First-principles data

Within DFT-PBEsol, CaZn3In [I4mm] (on the lattice of BaZn3In) is found to have a theoretical energy gap of 0.0 eV.
Ga₂AlP₂As [I-4m2, No. 119] (at 2 GPa) was studied in TASK, where its theoretical energy gap equals 2.3 eV.
Ba₂PtGa [R3m, No. 160] was studied in r2SCAN+rVV10, where its theoretical energy gap equals 0.0 eV.
chalcopyrite CdSiAs₂ was studied in hybrid DFT (HSE06), where its theoretical energy gap equals 1.5 eV. When it is measured, the band gap is 1.55 eV (chalcopyrite, 298 K, direct).
Within DD-RSH-CAM, MgSnP₂ [I-42d, No. 122] (+2.4% uniaxial strain along [110]) is found to have a theoretical energy gap of 2.0 eV.
BaMgC₂N₄ [P2/m, No. 10] was studied in TM, where its theoretical energy gap equals 2.3 eV.
chalcopyrite ZnGeAs₂ (+1.2% biaxial strain in the (001) plane) was studied in TASK, where its theoretical energy gap equals 0.9 eV. Experiment gives unstrained ZnGeAs2 (I-42d) a band gap of 1.15 eV.
Within DFT (LDA), Cu₂GeSeTe₂ [Cmc2₁, No. 36] is found to have a theoretical energy gap of 0.0 eV.
NaKSeS [P3m1] was studied in hybrid DFT (HSE06), where its theoretical energy gap equals 1.5 eV.
Cu₂CdGeSe₃Te [Cm, No. 8] was studied in evGW@r2SCAN, where its theoretical energy gap equals 0.3 eV.
LaPbSbO₆ [P312, No. 149] (-1% biaxial strain in the (11-20) plane) was studied in DD-RSH-CAM, where its theoretical energy gap equals 5.0 eV.
SrAg₂PbS₄ [I-42m, No. 121] (+1.5% uniaxial strain along [100], other dimensions held) was studied in DFT (r2SCAN), where its theoretical energy gap equals 0.0 eV.
C₂BiO₃ [C2/m, No. 12] (-1.6% biaxial strain in the (100) plane) was studied in r2SCAN+D3(BJ), where its theoretical energy gap equals 2.4 eV.
Within HSEsol, Y₂TiIn₂ [Immm, No. 71] (on the lattice of Y2ScIn2) is found to have a theoretical energy gap of 0.0 eV.
Within hybrid DFT (HSE06), NbCo₂Si₂ [I4/mmm, No. 139] is found to have a theoretical energy gap of 0.0 eV.
Within r2SCANh, Cs2NaInCl4 [P2/m] is found to have a theoretical energy gap of 3.7 eV.
fcc Ir was studied in hybrid DFT (HSE06), where its theoretical energy gap equals 0.0 eV. Measurements on it find a band gap of 0 eV (fcc, a metal, no gap).
Hf₃Mn₂In [Cmmm, No. 65] was studied in AM05, where its theoretical energy gap equals 0.0 eV.
CsMgAgSe2 [Cmme] (on the lattice of CsMgAgS2) was studied in HSEsol, where its theoretical energy gap equals 2.9 eV.
La2Rh3Ge [R-3m] (-1.5% biaxial strain in the (0001) plane) was studied in PBEsol+DMFT, where its theoretical energy gap equals 0.0 eV.
Within hybrid DFT (HSE06), CuY3N [Pm-3m] is found to have a theoretical energy gap of 0.0 eV.
NaMgAsO₄ [I-4, No. 82] (at 5 GPa) was studied in HISS, where its theoretical energy gap equals 7.2 eV.
Within B3LYP, rock-salt CaO [Fm-3m] (+1.8% shear strain between [110] and [001]) is found to have a theoretical energy gap of 5.6 eV. As measured, unstrained CaO (Fm-3m) has a band gap of 7.0 eV.
Within hybrid DFT (HSE06), TiPtAu2 [Cmcm] is found to have a theoretical energy gap of 0.0 eV.